Simulation summary

| formula | space group | case | observed | method | remark | ω_max(Γ) [cm-1] |
|---|---|---|---|---|---|---|
| WMo5Al2 | P-4m2 | - | - | SevenNet-0 (machine-learned potential) | without LO-TO splitting | 305 |
| SnS2 | R-3m | +1.6% biaxial strain in the (0001) plane | unstrained SnS2 (P-3m1): highest zone-centre phonon = 339 cm⁻¹ (single crystal, room-temperature far-infrared reflectivity) | rVV10 | without LO-TO splitting | 319 |
| Zr3GeO8 | P-43m | - | - | hybrid DFT (HSE06) | without LO-TO splitting | 769 |
| nickel monogermanide | P4/nmm | - | - | PET-MAD-S 1.6 (machine-learned potential) | without LO-TO splitting | 298 |